Calculations on Ru₅Sc₈Si₃ (Pm3̄m) with r²SCAN yield an E_f of -0.6 eV per atom.
With r²SCAN, we obtain for Au₃Y (Pmmn) a net magnetization of 0.0 Bohr magnetons per atom.
With r²SCAN, we obtain for CrNaRb₂S₄ (Fddd) a crystallographic density Dx of 2.55 g/cc, a decomposition energy ΔEd (compound minus competing phases) of 87 meV atom⁻¹ and a cohesive energy Ec of 3.33 eV per atom.
Calculations on Cs2KAs (P63/mmc) with r²SCAN+rVV10 yield a crystallographic density Dx of 3.68 g/cc, a decomposition energy ΔEd (compound minus competing phases) of -6 meV atom⁻¹ and a cohesive energy Ec of 1.86 eV per atom.
Calculations on Cd₃AsI₃ (Amm2) with HSE yield a calculated Eg (direct) of 1.65 eV.
Calculations on LiMnS2 (I41/amd) with r²SCAN yield a crystallographic density Dx of 3.22 g/cc and a cohesive energy Ec of 3.83 eV per atom.
Calculations on LuCa₂F₇ (Imm2) with HSE yield an E_f of -4.0 eV per atom.
Calculations on Tl2CuNiF6 (P4/mbm) with r²SCAN+rVV10 yield a maximum magnetic moment on an individual atom of 1.68 Bohr magnetons, a μ0M of 0.00 T and an energy by which FM order is favored over the best competing order of -64 meV per magnetic atom.
With HSE, we obtain for AuPS₄ (P1̄) a calculated band gap Eg of 1.9 eV.
With r²SCAN, we obtain for Dion–Jacobson Ta₂LaCsO₇ a crystallographic density Dx of 7.15 g/cc, a decomposition energy ΔEd (compound minus competing phases) of -3 meV atom⁻¹ and a cohesive energy Ec of 6.89 eV per atom.
With r²SCAN+rVV10, we obtain for VTiF₆ (R3̄) a net magnetization of 0.4 Bohr magnetons per atom.
Calculations on Ni₄CaGe₃ (P4/mmm) with r²SCAN yield an E_f of -0.4 eV per atom.
With r²SCAN+U, we obtain for VCrO₅ (P4/nmm) a maximum magnetic moment on an individual atom of 0.78 Bohr magnetons, a μ0M of 0.00 T and an energy by which FM order is favored over the best competing order of -10 meV per magnetic atom.
With r²SCAN, we obtain for Be₄Os₅V₇ (P2) a net magnetization of 0.0 Bohr magnetons per atom.
Calculations on CdPbSe₂ (P3m1) with r²SCAN+rVV10 yield a calculated band gap Eg of 1.3 eV.
Calculations on AlMgNaF₆ (R3) with r²SCAN yield an E_f of -3.7 eV per atom.
In the lab, MnO2 (P42/mnm) shows a volume of 9.26 Å³/atom (diffraction). With r²SCAN+U, we obtain for manganese dioxide (Cmmm) an average volume per atom of 10 Å^3/atom.
Calculations on AlZnCsF₆ (Imma) with HSE yield a calculated Eg (direct) of 7.56 eV.
With r²SCAN, we obtain for ZrCeSb (I4/mmm) an average volume per atom of 28 Å^3/atom.
With r²SCAN+rVV10, we obtain for SnCu (P6̄m2) an energy of the top of the occupied d states of -2.55 eV.
With r²SCANh, we obtain for ordered Cs₀.₅Rb₀.₅PaSe₃ (Fm3̄m) a calculated band gap Eg of 1.6 eV.
With r²SCAN+U, we obtain for CeAgCs₂I₆ (Fm3̄m) an average volume per atom of 46 Å^3/atom.
With GGA-PBE, we obtain for sodium bifluoride (R3̄m) a net magnetization of 0.0 Bohr magnetons per atom.
Calculations on Gd₄O₂N₃H (R3m) with r²SCAN yield a maximum magnetic moment on an individual atom of 6.90 Bohr magnetons, a μ0M of 0.00 T and an energy by which FM order is favored over the best competing order of -3 meV per magnetic atom.
Calculations on LaNa₃O₃ (Pm3̄m) with r²SCAN's bands and phonons, by Fröhlich's formula yield a Fröhlich α (electron or hole, whichever is larger) with r2SCAN phonons of 5.7.
Calculations on V₂Ac₂O₃Te₂ (I4/mmm) with r²SCAN yield a crystallographic density Dx of 7.73 g/cc, a decomposition energy ΔEd (compound minus competing phases) of 53 meV atom⁻¹ and a cohesive energy Ec of 5.68 eV per atom.
With r²SCAN+U, we obtain for LiNiP3O9 (R3) an E_f of -2.3 eV per atom.
With r²SCAN, we obtain for cubic antiperovskite BiCa₃N a calculated Eg (direct) of 0.73 eV.
Calculations on ordered Zr₂.₂₅Ti₀.₇₅Al (P6̄m2) with r²SCAN yield an E_f of -0.3 eV per atom.
With HSE, we obtain for Pd₂KS₃ (R3̄m) a net magnetization of 0.0 Bohr magnetons per atom.
Calculations on Ir₁₅Zr₂U₃ (P4/mmm) with r²SCAN yield an E_f of -0.7 eV per atom.
With r²SCAN, we obtain for La2PdH2O2 (Cmce) an average volume per atom of 15 Å^3/atom.